Calculated properties

When MgHgO2 [P3m1] is calculated with LDA, the enthalpy of formation is -1.50 eV atom⁻¹.

We ran PET-MAD-S 1.6 (machine-learned potential) on cubic MoBaO3 (at a pressure of 15 GPa) and found that its cell volume per atom is 12.2 Å³/atom.

We ran PBE+U on Co3Ca4F14 [P-62m, No. 189] and found that its enthalpy of formation is -3.34 eV atom⁻¹.

We ran MACE-MPA-0 (machine-learned potential) on Rh2BaGe2 [I4/mmm, No. 139] and found that its cell volume per atom is 22.0 Å³/atom.

We ran CHGNet 0.3.0+D3(BJ) (machine-learned potential) on ε-indium monoselenide [P-6m2, No. 187] (biaxially strained by -2% in the (0001) plane) and found that its cell volume per atom is 28.6 Å³/atom.

We ran rev-vdW-DF2 on Hg2SeTe [R3m, No. 160] and found that its cell volume per atom is 32.9 Å³/atom.

When TiSc3N4 [Pm-3m, No. 221] is calculated with PBEsol, the density of states within about 0.2 eV of the Fermi energy is 0.167 states/eV per atom.

When RuCoNiGe6 [P3m1] is calculated with PBEsol, the enthalpy of formation is -0.18 eV atom⁻¹.

When ZnMg4O5 [I4/m, No. 87] is calculated with revPBE, the cell volume per atom is 10.1 Å³/atom.

When Pt3Fe3TaSc [P-4m2, No. 115] (biaxially strained by +1% in the (001) plane) is calculated with PBE, the out-of-plane strain normal to (001) is -1.120 %.

We ran r²SCAN+D3(BJ) on Ba2Pd7Hg3O14 [C2/m] and found that its density of states within about 0.4 eV of the Fermi energy is 0.153 states/eV per atom.

We ran PBE+U on CaGeV2O8 [C2/c, No. 15] and found that its cell volume per atom is 13.7 Å³/atom.

We ran PET-MAD-S 1.6+D3(BJ) (machine-learned potential) on YPtBi [F-43m] (-1% uniaxial strain along [111]) and found that its strain-induced change in total energy is 0.776 meV per atom and its σ (uniaxial, tension positive) is -1.009 GPa.

When layered LiCoO2 [R-3m] (-1% biaxial strain in the (11-20) plane) is calculated with PET-MAD-S 1.6 (machine-learned potential), the lowest ω_opt(Γ) (< 0 if imaginary) is 237.4 cm⁻¹.

When a sheet of ZnIn2S4 (+2.4% biaxial strain in its plane) is calculated with PBE+D4 (remark: doubtful), the work function φ is 4.51 eV.

We ran PBEsol on HfRuPdSi2 [I-4m2] and found that its calculated VBM–CBM gap is 0.00 eV.

When AlInO3 [I4/mcm, No. 140] is calculated with LDA, the average electron effective mass is 0.20 mₑ.

When cubic Cs3Sb [Fm-3m] (at 1 GPa) is calculated with PBEsol, the lattice parameter a is 8.833 Å, the volumetric mass density is 5.017 g/cm3, the mean nearest-neighbour distance is 3.825 Å, the minimum first-shell distance around Cs is 3.825 Å, the first-shell Cs bond distance (max.) is 3.825 Å and the dilatation ΔV/V is -6.848 %. Experiment gives Cs3Sb (Fm-3m) at ambient pressure a = 9.15 Å. Experiment gives Cs3Sb (cubic, Fm-3m) at ambient pressure a density of 4.4 g/cm³.

We ran PBEsol on HgMnPI [P3m1, No. 156] and found that its net magnetization is 0.75 Bohr magnetons per atom.

We ran PBEsol on NiFeB2 [I-4m2, No. 119] (biaxially strained by -1.5% in the (110) plane) and found that its net magnetization is 0.21 Bohr magnetons per atom.

When SnSi11 [P-4m2, No. 115] is calculated with GFN1-xTB (tight binding), the arithmetic mean of the Voigt and Reuss shear moduli is 41.28 GPa, the Young's modulus (Voigt–Reuss–Hill average) is 106.0 GPa, the c11 is 144.9 GPa, the c12 is 37.49 GPa and the c13 is 61.60 GPa.

When Cd2SeTe [R-3m, No. 166] is calculated with LDA (remark: doubtful: it includes the strain energy of another functional's geometry), the enthalpy of formation is -0.33 eV atom⁻¹.

When InTi2N MAX phase (uniaxial [11-20] strain of -1.5%) is calculated with r2SCAN, the cell volume per atom is 14.2 Å³/atom.

We ran HSE06@PBE on Al5GaP6 [Cm, No. 8] ([010] axis strained by -2.4%, remaining dimensions unchanged) and found that its calculated VBM–CBM gap is 2.11 eV.